First-principles data

With PBE+D3(BJ), we obtain for B2NP (space group Cm, no. 8) a bulk modulus B of 191 GPa. Calculations on tetragonal BaMoO4 with PBEsol yield a bulk modulus B of 63 GPa. In experiments on it, the bulk modulus is 56 GPa (scheelite, high-pressure synchrotron powder X-ray diffraction). With MACE-MPA-0 (machine-learned potential), we obtain for HfZrB2 (space group P4/mmm, no. 123) a bulk modulus B of 157 GPa. With PET-OMAD-S (machine-learned potential), we obtain for cristobalite-type BPO4 (space group I-4, no. 82) a bulk modulus B of 55 GPa. As measured, it has a bulk modulus of 56 GPa (powder, high-pressure X-ray diffraction). Calculations on TaNbMo (space group P3m1, no. 156) with r2SCAN yield a bulk modulus B of 209 GPa. When TaNbMo (bcc, Im-3m) is measured, the bulk modulus is 174 GPa (polycrystal, as laser-clad deposit, some gas porosity). Calculations on GaAlP2 (space group P3m1, no. 156) with PBEsol yield a bulk modulus B of 86 GPa. With PET-OMat-S (machine-learned potential), we obtain for NiAgIr2 (space group P4/mmm, no. 123) a bulk modulus B of 221 GPa. With PET-OMAD-S (machine-learned potential), we obtain for Li3In2 (space group R-3m, no. 166) a bulk modulus B of 33 GPa. Calculations on Zr2TaHfN4 (space group P-6m2) with r2SCAN yield a bulk modulus B of 285 GPa. Calculations on Ru2RhAg (space group P3m1, no. 156) with PBEsol yield a bulk modulus B of 242 GPa. With PET-OMAD-S (machine-learned potential), we obtain for YAg2In (space group Fm-3m, no. 225) a bulk modulus B of 82 GPa. Calculations on K8TeSe3 (space group Pm-3m, no. 221) with PBEsol yield a bulk modulus B of 16 GPa. Calculations on YB2C2 (space group P4/mbm, no. 127) with PET-OMAD-S (machine-learned potential) yield a bulk modulus B of 185 GPa. In experiments on YB2C2 (P4/mbm), the bulk modulus is 116 GPa (polycrystal). Calculations on cristobalite-type BAsO4 (+1% (001) biaxial strain) with PBEsol yield a bulk modulus B of 50 GPa. In experiments on BAsO4 (I-4), the bulk modulus is 49 GPa (powder, high-pressure X-ray diffraction). With PBEsol, we obtain for LiBPbO4 (space group I-4, no. 82) a bulk modulus B of 77 GPa. With PBEsol, we obtain for B1 CaSe a bulk modulus B of 52 GPa. In the lab, CaSe (Fm-3m) shows a bulk modulus of 51 GPa (equation of state). Calculations on Nb2Si (space group P-3m1, no. 164) with PBEsol yield a bulk modulus B of 162 GPa. Calculations on TaVN2 (space group Pmm2, no. 25) with PET-OMat-S (machine-learned potential) yield a bulk modulus B of 332 GPa. Calculations on K2Te (space group Fm-3m, no. 225) (-2% (001) biaxial strain) with PBEsol yield a bulk modulus B of 16 GPa. Calculations on MgCuP (space group P63/mmc, no. 194) with PBEsol yield a bulk modulus B of 91 GPa. With PBEsol, we obtain for Sr2NH (space group R-3m, no. 166) (+2.4% strain applied along the [11-20] axis) a bulk modulus B of 42 GPa. With PBEsol, we obtain for B2AsSb (space group R3m, no. 160) a bulk modulus B of 119 GPa. Calculations on LaCu2 (space group P6/mmm, no. 191) with r2SCAN yield a bulk modulus B of 72 GPa. Calculations on TaMoN (space group P3m1, no. 156) with PET-OMat-S (machine-learned potential) yield a bulk modulus B of 247 GPa. Calculations on rock-salt SrSe with PBEsol yield a bulk modulus B of 47 GPa. In the lab, it shows a bulk modulus of 45.2 GPa (powder). Calculations on NaCl-type SnP with PET-OMat-S (machine-learned potential) yield a bulk modulus B of 66 GPa. With PBEsol, we obtain for B3 AlAs (-3% strain applied along the [110] axis) a bulk modulus B of 77 GPa. In the lab, unstrained AlAs (F-43m) shows a bulk modulus of 77.2 GPa. With PET-OMat-S (machine-learned potential), we obtain for Y2InN3 (space group P-3m1) a bulk modulus B of 152 GPa. With PBEsol, we obtain for Ti3VCN3 (space group P4mm, no. 99) a bulk modulus B of 299 GPa. Calculations on SnSiC2 (space group P-4m2, no. 115) with PBEsol yield a bulk modulus B of 175 GPa. Calculations on TaRuCN (space group P3m1, no. 156) with PBEsol yield a bulk modulus B of 242 GPa. Calculations on TiS (space group P-6m2, no. 187) with PET-OMAD-S (machine-learned potential) yield a bulk modulus B of 142 GPa.